Simulation summary

Sr2FeTaO6 [Fm-3m] was studied in PBEsol+DMFT (remark: not the ground state), where its largest screened d-shell local moment in the paramagnetic phase equals 4.679 μ_B and its max. instantaneous d moment equals 4.709 μ_B.

BaMgB2O5 [C2] was studied in r2SCAN (remark: without LO-TO splitting), where its highest-frequency Γ mode without LO–TO splitting equals 1377 cm^-1.

Cu3Sb [I4/mmm] was studied in HSE06, where its average DOS within approximately ±0.2 eV of the Fermi level equals 0.297 states/eV per atom and its average band velocity magnitude at EF equals 9.556 10⁵ m/s.

Within rSCAN, B3 LiCl is found to have a calculated band gap of 6.60 eV. In the lab, LiCl (NaCl structure, Fm-3m) shows a band gap of 9.5 eV (approximate value).

NaAg3SiSe4 [P-43m] was studied in PBEsol, where its directional harmonic mean hole mass ⟨1/mh*⟩⁻¹ equals 0.603 mₑ.

SrCa2PbTe4 [P2/m] was studied in PET-MAD-S 1.6 (machine-learned potential), where its E_form equals -1.60 eV atom⁻¹.

Within r2SCAN, HfSn2GeO8 [Cmm2] is found to have a cell length a of 6.622 Å, a lattice parameter b of 6.660 Å, a lattice constant c of 6.258 Å, a density of 7.420 g/cm3 and an average nearest-neighbor distance of 1.970 Å.

SrLa2Se2F4 [I4/mmm] (on the lattice of SrLa2S2F4) was studied in PBEsol, where its minimum optical phonon frequency ω_min at the Γ point (imaginary modes negative) equals 69.39 cm^-1.

Fe2NiZnN [P4/mmm] was studied in r2SCAN+rVV10, where its calculated band gap equals 0.00 eV.

Within HSE06, Sc3InAl2N6 [Pmmm] is found to have a calculated Eg^dir of 1.924 eV.

Within PBEsol+D3(BJ), CsK3H4S4 [R3m] is found to have a calculated band gap of 2.94 eV.

PdNiCuAl [I-4m2] was studied in LDA, where its average DOS within approximately ±0.2 eV of the Fermi level equals 0.270 states/eV per atom and its average band velocity magnitude at EF equals 8.404 10⁵ m/s.

Cs2SrPb2Se4 [C2/m] was studied in PBEsol, where its calculated Eg^dir equals 1.111 eV.

Within PBEsol, InPdCu2Sn8 [I4/mmm] is found to have an average volume per atom of 23.8 Å³ per atom.

Within HSE06+D3(BJ), HfSn4S6Se4 [P3m1] (+1.5% biaxial strain in the (0001) plane, other dimensions held) is found to have a calculated Eg^dir of 1.629 eV.

Bi3SbSe2Te4 [R3m] (+1.5% uniaxial strain along [1-100], other dimensions held) was studied in LDA, where its calculated Eg^dir equals 0.406 eV.

Cu2CoI4 [I-42m] was studied in MACE-MPA-0 (machine-learned potential), where its E_form equals -0.25 eV atom⁻¹.

CuInSe2 [P-4m2] was studied in PBEsol (remark: doubtful), where its c-axis lattice thermal conductivity at 300 K equals 7.742 W/m-K. When CuInSe2 (chalcopyrite, I-42d) is measured, the thermal conductivity is 3.7 W/(m K) (300 K).

Within r2SCAN+rVV10, InGaAlVAs4 [Pm] is found to have a total magnetic moment per atom of 0.25 μ_B/atom.

Within r2SCAN, RbYSeTe [R3m] is found to have a conduction-band effective mass of 0.53 mₑ.

NiAs-type MgSe [P6_3/mmc] (+3% biaxial strain in the (0001) plane, other dimensions held) was studied in MACE-MPA-0 (machine-learned potential), where its E_strain equals 17.12 meV atom⁻¹ and its mean in-plane stress σ∥ (positive = tensile) equals 4.079 GPa.

Sr2Ag [Pnnm] (at 2 GPa) was studied in PBEsol, where its average volume per atom equals 37.9 Å³ per atom.

PtAu2 [C2/m] (+1.2% uniaxial strain along [100]) was studied in r2SCAN, where its cell length a equals 9.182 Å, its lattice parameter b equals 3.997 Å, its lattice constant c equals 5.794 Å, its density equals 19.50 g/cm3, its average nearest-neighbor distance equals 2.836 Å and its shortest Au nearest-neighbour distance equals 2.842 Å.

Within r2SCAN, HfPt2Ni [P4/mmm] is found to have a cell length a of 3.937 Å, a lattice constant c of 3.879 Å, a density of 17.33 g/cm3, an average nearest-neighbor distance of 2.763 Å and an average distance between Hf and its 12 nearest neighbours of 2.770 Å.

Mg2ScAu [F-43m] was studied in r2SCAN, where its electron-phonon coupling constant λ equals 0.218 and its electronic mean free path ℓ at 300 K equals 9.442 nm.

Nb2Ta3 [C2/m] was studied in PBEsol, where its average volume per atom equals 17.6 Å³ per atom.

Within PBEsol, ZrTaNbSi6 [P2] is found to have a bulk resistivity at room temperature of 15.6 uOhm cm.

As2OSeS [P1] (-0.8% biaxial strain in the (010) plane) was studied in HSE06+D3(BJ), where its minimum optical phonon frequency ω_min at the Γ point (imaginary modes negative) equals 52.89 cm^-1.

rocksalt ScN [Fm-3m] (+3% biaxial strain in the (110) plane) was studied in PET-OMat-S (machine-learned potential) (remark: without LO-TO splitting), where its highest-frequency Γ mode without LO–TO splitting equals 255 cm^-1. Experiment gives ScN (Fm-3m) a highest zone-centre phonon of 340.7 cm⁻¹ (film, spectroscopic ellipsometry).

CaPb2SnTe4 [P4/mmm] (-1.2% biaxial strain in the (001) plane) was studied in TPSS, where its E_strain equals 4.010 meV atom⁻¹ and its mean in-plane stress σ∥ (positive = tensile) equals -1.500 GPa.

Within r2SCAN, HfSi2 [P6_422] is found to have a bulk resistivity at room temperature of 16.7 uOhm cm. Experiment gives HfSi2 (Cmcm) a resistivity of 45 μΩ cm.

Within LDA, InSnSb [P6_3mc] (+2.4% uniaxial strain along [0001], other dimensions held) is found to have a calculated band gap of 0.00 eV.